LaCdPO (R3̄m) by HSE06 -> calculated direct band gap 2.224 eV
BeCd₂Se₂Te (P3m1), at the lattice parameters of BeZn₂Se₂Te by LDA -> calculated direct band gap 1.216 eV
C₁₄H₈ClNO₂ (P2₁2₁2₁), at a pressure of 1.5 GPa by LDA -> calculated direct band gap 1.663 eV
Fr₄AuBr₃ (Cmmm) by HSE06 -> calculated direct band gap 3.849 eV, 50th-percentile optical transition energy 9.162 eV
Mg2HgZnTe4 (P3m1) by HSE06 -> calculated direct band gap 1.382 eV, 50th-percentile optical transition energy 5.382 eV
coronene (C₂₄H₁₂), at a pressure of 6 GPa by HSE06+D3 -> calculated direct band gap 2.901 eV [observed: C24H12 (P21/c): optical gap = 2.8 eV (film, 100 nm, electron energy-loss spectroscopy)]
Hf2Sn3S4Se6 (P3m1) by r2SCAN+D3(BJ) -> calculated direct band gap 1.375 eV
scheelite strontium tungstate by HSE06 -> calculated direct band gap 5.952 eV
C₄H₄N₈O₂ (P2₁/c), -2.4% [001] uniaxial strain by vdW-DF2 -> calculated direct band gap 2.312 eV
CH₃Cl₃Sn (Pnma), +3.6% [001]/[010] shear strain by TM -> calculated direct band gap 3.985 eV
Ge2OF2 (P42/nmc) by PBEsol -> calculated direct band gap 2.717 eV
Y₃Sc₃In₂N₈ (P2/m) by HSE06 -> calculated direct band gap 1.836 eV
wurtzite-derived Mg₂PN₃ by r2SCAN -> calculated direct band gap 5.062 eV
Mg₂AlSbN₄ (Pmn2₁), -1.5% [001] uniaxial strain by HSE06 -> calculated direct band gap 3.122 eV, orientationally averaged effective hole mass (harmonic average) 0.654 m_e, total energy per atom referenced to zero strain 1.914 meV/atom, uniaxial stress (+ tensile, − compressive) -3.123 GPa
downeyite (selenium dioxide), -3.6% [100] uniaxial strain by GW (G0W0@r2SCAN) -> calculated direct band gap 5.521 eV, 50th-percentile optical transition energy 8.970 eV
Al₃Ga₃S₆TeSe₂ (Cm), +1% isotropic strain within the (001) plane by HSE06 -> calculated direct band gap 1.718 eV, orientationally averaged effective hole mass (harmonic average) 0.775 m_e, total energy per atom referenced to zero strain 1.042 meV/atom, average in-plane stress (σxx + σyy)/2 (tensile > 0) 0.786 GPa
SnCd₅SeTe₅ (Pm) by PBEsol (remark: doubtful: the gap is so narrow that the bands may be crossed or inverted) -> calculated direct band gap 0.522 eV
CuLi2InF6 (R3) by r2SCAN (remark: doubtful: the gap is so narrow that the bands may be crossed or inverted) -> calculated direct band gap 0.178 eV
Sr₂MgH₆ (P3̄m1), +1% [112̄0] uniaxial strain by vdW-DF-cx -> calculated direct band gap 3.124 eV
Bi₂CN₂O₂ (P3̄m1) by DD-PBE0 -> calculated direct band gap 3.333 eV
SrZrSeO₆ (P312), at the lattice parameters of SrZrTeO₆ by DD-r2SCANH -> calculated direct band gap 4.744 eV
C₁₀H₁₀Cl₄N₂Pt (C2/m), at a pressure of 6 GPa by HSE06+D3(BJ) -> calculated direct band gap 2.219 eV
GeBi₂Te₄ (R3̄m), under biaxial strain of +2% in the (101̄0) plane, other dimensions fixed by HSE06 -> calculated direct band gap 1.197 eV, orientationally averaged effective hole mass (harmonic average) 0.319 m_e [observed: unstrained GeBi2Te4 (R-3m): band gap = 0.18 eV]
C₁₀H₁₀Br₄N₂Pt (C2/m) by r2SCAN+D3(BJ) -> calculated direct band gap 0.866 eV